[r²SCAN] anti-CdI2-type Ti2O (space group P-3m1, No. 164), point defect Bi_Ti, 1 in every 18 substituted: near-Fermi-level density of states (DOS, window half-width ≈ 0.4 eV) = 0.484 states/eV per atom
[MS1] CaMg5Se6 (space group P31m): mh* (harmonic average over directions) = 0.745 m_e
[GGA-PBEsol] CsICl6(11-20) slab (space group R-3m, No. 166), film 20.0 angstroms in thickness: E_vac − E_CBM = 5.07 eV
[r²SCAN] Zr2Se3 (space group R-3, No. 148): cell volume per atom = 23.7 Å^3/atom
[r2SCAN+D3(BJ)] LaPt3Sb(100) slab (space group I4mm, No. 107), film 8.3 angstroms in thickness: γ_surf = 1.35 J/m2
[r²SCAN] BaPdGe2 (space group R-3m, No. 166): near-Fermi-level density of states (DOS, window half-width ≈ 0.2 eV) = 0.340 states/eV per atom, Fermi velocity averaged over the Fermi surface = 5.792 10⁵ m/s
[HSE] LiBrF4 (space group I-4, No. 82), point defect S_Br, 25% S-doped: a-axis lattice constant = 6.520 Å, length of lattice vector c = 4.584 Å, average nearest-neighbor distance at the 4-coordinate dopant site = 1.757 Å, ΔV/V (per-atom volumes) = -1.742 %
[rVV10] NbWS3Te (space group Pm, No. 6), point defect Nb_W^{0}, 36-atom supercell, elemental reference states: defect formation enthalpy ΔHf = -0.93 eV
[HSE] Y2IrRh3Ge4 (space group C222), Bi substituting for Ge (next to 1 Ge and 4 Rh), 1 in 12: near-Fermi-level density of states (DOS, window half-width ≈ 0.4 eV) = 0.311 states/eV per atom
[AM05] NbCo2Cu (space group Fm-3m, No. 225), point defect Co_Nb^{0}, periodic cell with 32 atoms: near-Fermi-level density of states (DOS, window half-width ≈ 0.4 eV) = 0.824 states/eV per atom, electron spin polarization in an energy window around EF = -16.83 %, net spin magnetic moment per cell = 3.783 μB, largest single-site spin moment (m_max) = 1.801 μB
[r2SCAN+rVV10] Pt4SSe5Te2 (space group P1, No. 1), point defect V_Pt^{0} (site 1 of 4), periodic cell with 24 atoms: average outward displacement of the defect's nearest neighbors = -0.112 Å, maximum host-atom displacement = 0.676 Å
[GGA-PBEsol] K2TeBr6 (space group P21/c, No. 14), point defect S_Br (site 2 of 3), 1 in every 24 substituted: calculated widest gap in the density of states around EF = 1.891 eV, calculated electronic gap between occupied and empty levels = 0.055 eV [measured: undoped K2TeBr6 (P21/c): optical gap 2.17 eV (optical)]
[HSE] KScRu2O6 (space group Imm2), Bi substituting for Ru, 1 in 6 (remark: doubtful: it includes the strain energy of another functional's geometry): energy of substitution = 0.34 eV
[GGA-PBEsol] Cs2GeSeTe(010) slab (space group P21/m, No. 11), film 4.4 angstroms in thickness: γ_surf = 0.15 J/m2
[HSE] CdHgZnS3 (space group Pmm2, No. 25), point defect In_Zn (site 2 of 2), 1 in every 4 substituted: calculated widest gap in the density of states around EF = 1.381 eV, calculated electronic gap between occupied and empty levels = 0.000 eV
[r²SCAN] Heusler ScPd2Sn, point defect Ti_Sc, 1 in every 8 substituted: energy of substitution = 1.03 eV
[HISS+SOC] Ca2LaSbO6 (space group P21/c), (001) surface, 8.2 Å film (remark: doubtful: the cells may differ in a second way, such as a distortion that only some of them made, so their differences needn't come from the stated change): valence band maximum below the vacuum level = 6.26 eV
[PET-OMat-S (machine-learned potential)] Mn2Al (space group I4/mmm, No. 139) (remark: without LO-TO splitting): maximum zone-center phonon frequency (no LO-TO splitting) = 388 cm⁻¹
[GGA-PBEsol] Fe2Ge (space group P-62m), (10-10) surface, 5.7 Å film: vacuum work function = 4.75 eV
[r²SCAN] Rh3Cu4(110) slab (space group I4/mmm, No. 139), film 3.8 angstroms in thickness: average nearest-neighbor distance = 2.467 Å, distance between the top and bottom atomic planes of the slab = 1.910 Å, minimum nearest-neighbour distance = 2.426 Å
[GGA-PBEsol] ScCoRhSn (space group Pmmm): cell volume per atom = 15.4 Å^3/atom
[vdW-DF-C09] Hf4RhCu (space group P4/mmm), neutral Rh-on-Hf antisite (next to 9 Hf and 4 Rh), 24-atom cell, from the pure elements (remark: doubtful: it includes the strain energy of another functional's geometry): defect formation enthalpy ΔHf = 0.59 eV
[optPBE-vdW] Hf3NbN4(11-20) slab (space group R-3m, No. 166), film 4.7 angstroms in thickness: near-Fermi-level density of states (DOS, window half-width ≈ 0.2 eV) = 0.738 states/eV per atom
[GGA-PBEsol] CsGaP (space group Immm, No. 71): formation energy = -0.36 eV/atom
[HSE12s] Lu8C3N (space group R-3m, No. 166): near-Fermi-level density of states (DOS, window half-width ≈ 0.4 eV) = 0.362 states/eV per atom
[PBEsol+DMFT] WMoSSe3 (space group R3m, No. 160), point defect F_S, 1 in every 4 substituted: maximum long-time d-shell magnetic moment in the paramagnetic phase = 0.255 μB, largest instantaneous d-electron local moment = 1.781 μB
[r²SCAN] TiV5W2 (space group I4/mmm, No. 139), point defect Zr_Ti, 1 in every 4 substituted: energy of substitution = 0.83 eV
[MACE-MPA-0 (machine-learned potential)] TaCu2Co3Al3 (space group Amm2): shear modulus (VRH average) = 53.40 GPa, VRH Young's modulus = 142.6 GPa, maximum zone-centre phonon frequency ω_max of the modelled cell = 338.0 cm⁻¹, isotropic Poisson ratio (VRH) = 0.335, longitudinal wave velocity of the polycrystalline aggregate = 5.174 km s⁻¹, speed of sound (shear waves, polycrystal) = 2.578 km s⁻¹
[r²SCAN] CdZnO2 (space group P3m1), neutral Cd vacancy (site 1 of 3), 36-atom cell: average outward displacement of the defect's nearest neighbors = 0.118 Å, maximum host-atom displacement = 0.234 Å
[r²SCAN] Cs2SeF4Cl2(101) slab (space group I4/m, No. 87), film 17.4 angstroms in thickness: valence band maximum below the vacuum level = 6.10 eV
[GGA-PBEsol] Li6S2Se (space group I4/mmm), (101) surface, 4.0 Å film: γ_surf = 0.47 J/m2
[HSE] Sc4Co2Cu (space group R-3m), (0001) surface, 14.1 Å film: vacuum work function = 2.85 eV